1. Cr1 Ir5 (space group P6̄2m): optB86b-vdW (remark: doubtful: it includes the strain energy of another functional's geometry) energy of formation -0.1 eV/atom
2. LaSi (lanthanum monosilicide) (space group P2₁/m): HSE03 calculated band gap 0.0 eV; vs experimental value: LaSi (Pnma): band gap 0 eV (a metal, no gap)